{"compound": "CdZn₅S₆ (cadmium zinc sulfide)", "space_group": "P3m1", "system": "biaxially strained by +1% in the (0001) plane", "method": "PET-OMat-S (machine-learned potential)", "E_strain [meV per atom]": 1.682, "average of the two in-plane principal stresses (tension taken as positive) [GPa]": 1.260}
{"compound": "CoNiCu intermetallic", "space_group": "P3m1", "method": "DFT (LDA)", "DOS within ~0.2 eV of EF [states/eV per atom]": 1.130, "average band velocity magnitude at EF [10⁵ m/s]": 2.867, "spin polarization near EF [%]": -67.73, "largest on-site spin moment [Bohr magnetons]": 1.557}
{"compound": "YAl₄N₅ (yttrium aluminum nitride)", "space_group": "C2/m", "method": "DFT (r2SCAN)", "formation energy [eV/atom]": -1.4}
{"compound": "ordered Mg₀.₅Zn₀.₅O", "space_group": "Pmc2₁", "measured": "Mg0.5Zn0.5O (alloy, P63mc): band gap 4.5 eV (film)", "method": "hybrid DFT (HSE06)", "calculated band gap [eV]": 3.8}
{"compound": "AlBNP", "space_group": "P6̄m2", "system": "uniaxially strained by -4.5% along [112̄0]", "method": "PET-MAD-S 1.6+D3(BJ) (machine-learned potential)", "E_strain [meV per atom]": 38.61, "uniaxial stress σ (positive in tension) [GPa]": -19.49}
{"compound": "LaNbO₈Si₂", "space_group": "I4̄m2", "system": "biaxially strained by +0.75% in the (001) plane", "method": "DFT-PBE", "mean atomic volume [Å3/atom]": 12}
{"compound": "Sc₅Al₂N₇ (scandium aluminum nitride)", "space_group": "R3̄m", "system": "biaxially strained by +0.5% in the (0001) plane", "method": "PET-OMat-S (machine-learned potential)", "mean atomic volume [Å3/atom]": 11}
{"compound": "C₂N₃Ti₅", "space_group": "R3̄m", "system": "biaxially strained by -1% in the (0001) plane", "method": "MACE-MPA-0 (machine-learned potential)", "mean atomic volume [Å3/atom]": 10}
{"compound": "BaB6", "space_group": "Pm-3m", "method": "SevenNet-l3i5 (machine-learned potential)", "lowest optical phonon frequency at Γ (imaginary shown as negative) [cm^-1]": 186.8}
{"compound": "cubic O₃SrZr", "space_group": "Pm3̄m", "system": "at 5 GPa", "measured": "O3SrZr (Pnma) at ambient pressure: volume 13.79 Å³/atom (diffraction)", "method": "DFT-PBEsol", "mean atomic volume [Å3/atom]": 14}
{"compound": "ordered ZnS₀.₇₅Te₀.₂₅", "space_group": "P3m1", "method": "MACE-MPA-0 (machine-learned potential)", "Hill shear modulus [GPa]": 23.65, "E_VRH [GPa]": 62.27, "elastic stiffness coefficient c11 [GPa]": 87.01, "elastic stiffness coefficient c12 [GPa]": 41.73, "elastic stiffness coefficient c13 [GPa]": 34.38, "elastic stiffness coefficient c33 [GPa]": 116.4}
{"compound": "Cd₆SSe₅", "space_group": "Cm", "method": "DFT (r2SCAN)", "lattice parameter a [Å]": 22.39, "cell length b [Å]": 4.310, "lattice constant c [Å]": 7.464, "D_calc [g/cm³]": 5.384, "mean nearest-neighbor separation [Å]": 2.620, "conventional unit cell angle β [degrees]": 109.4}
{"compound": "CaCdO₂ (calcium cadmium oxide)", "space_group": "P4/mmm", "method": "vdW-DF-cx", "mean atomic volume [Å3/atom]": 14}
{"compound": "zincblende InSb", "space_group": "F4̄3m", "measured": "microindentation hardness 220 kgf/mm², longitudinal speed of sound 3.59 km/s (293 K), transverse speed of sound 1.91 km/s (293 K), Debye temperature 203 K (zincblende, 300 K)", "method": "MACE-MPA-0+D3(BJ) (machine-learned potential)", "estimated Vickers hardness (empirical correlation) [GPa]": 2.555, "longitudinal sound velocity vl (polycrystalline) [km s⁻¹]": 3.454, "transverse acoustic velocity vT in polycrystalline form [km s⁻¹]": 1.730, "Debye temperature from elastic wave velocities [K]": 177.1}
{"compound": "PbWSe₄ (lead tungsten selenide)", "space_group": "P2/m", "method": "rev-vdW-DF2", "formation energy [eV/atom]": -0.2}
{"compound": "B1 NY", "measured": "smallest direct gap 1.45 eV (powder, optical absorption edge)", "method": "DFT-PBE", "calculated Eg (direct) [eV]": 0.602}
{"compound": "ScIn₂GaO₆ (scandium indium gallium oxide)", "space_group": "R3", "system": "biaxially strained by +2.4% in the (0001) plane", "method": "DFT-PBE", "mean atomic volume [Å3/atom]": 12}
{"compound": "SbGa3PAs3", "space_group": "Pm", "method": "rSCAN", "DOS within ~0.2 eV of EF [states/eV per atom]": 0.132}
{"compound": "ordered Ge₀.₃Si₀.₇", "space_group": "R3m", "system": "biaxially strained by -0.8% in the (010) plane", "method": "DFT-PBEsol", "lattice constant c [Å]": 47.31, "D_calc [g/cm³]": 3.331, "mean nearest-neighbor separation [Å]": 2.360, "shortest bond length from Si to its first coordination sphere [Å]": 2.338, "maximum distance from Si to its first-shell neighbors [Å]": 2.397, "strain component in the direction normal to (010) [%]": 0.428}
{"compound": "AsGa₂InP₂", "space_group": "P3m1", "system": "at 6 GPa", "method": "HSE06@PBE", "calculated band gap [eV]": 1.4}
{"compound": "BrCl₂K₃", "space_group": "P6̄m2", "system": "ordered P6̄m2 structure with 19% unlike-atom pairs", "method": "LAK", "remark": "doubtful: it includes the strain energy of another functional's geometry", "E − E(P6̄m2 order, 38% unlike pairs) [meV per atom]": -1.349}
{"compound": "MnPtSe₂ (manganese platinum selenide)", "space_group": "P3̄m1", "method": "DFT (LDA)", "formation energy [eV/atom]": -0.1}
{"compound": "ordered In₀.₅Ga₀.₅Bi", "space_group": "P4̄m2", "method": "r2SCAN+D3(BJ)", "remark": "doubtful", "DOS within ~0.2 eV of EF [states/eV per atom]": 0.062}
{"compound": "Mg3HgZn2O6", "space_group": "P3m1", "method": "MACE-MPA-0 (machine-learned potential)", "lowest optical phonon frequency at Γ (imaginary shown as negative) [cm^-1]": 23.07}
{"compound": "PbSi (lead silicide)", "space_group": "I4̄m2", "method": "DFT-PBEsol", "DOS within ~0.2 eV of EF [states/eV per atom]": 0.496, "average band velocity magnitude at EF [10⁵ m/s]": 11.50}
{"compound": "Al₆AsN₅", "space_group": "Pm", "method": "DFT-PBEsol", "mean atomic volume [Å3/atom]": 12}
{"compound": "scheelite SrWO4", "space_group": "I41/a", "method": "DFT-PBEsol", "electron effective mass m* [m₀]": 2.92}
{"compound": "Cl₃NSr₃", "space_group": "Pm3̄m", "method": "DFT-PBEsol", "lowest optical phonon frequency at Γ (imaginary shown as negative) [cm^-1]": -119.6, "signed birefringence (nε − nω)": 0.000}
{"compound": "Hf₃Ti₂Ga₃ intermetallic", "space_group": "P6₃/mcm", "system": "biaxially strained by +1.2% in the (0001) plane", "method": "DFT (LDA)", "mean atomic volume [Å3/atom]": 17}
{"compound": "tausonite (O₃SrTi)", "system": "uniaxially strained by -3% along [111]", "measured": "unstrained O3SrTi (Pm-3m): smallest direct gap 3.74 eV (photoelectrolysis quantum efficiency)", "method": "GW (G₀W₀@PBE)", "calculated Eg (direct) [eV]": 3.490}
{"compound": "Co₂PdNi₂ intermetallic", "space_group": "R3̄m", "system": "at 10 GPa", "method": "DFT-PBEsol", "DOS within ~0.2 eV of EF [states/eV per atom]": 1.158, "spin polarization near EF [%]": -71.98, "largest on-site spin moment [Bohr magnetons]": 1.817}
{"compound": "BC₂Li₂", "space_group": "I4/mmm", "method": "SevenNet-l3i5 (machine-learned potential)", "formation energy [eV/atom]": 0.6}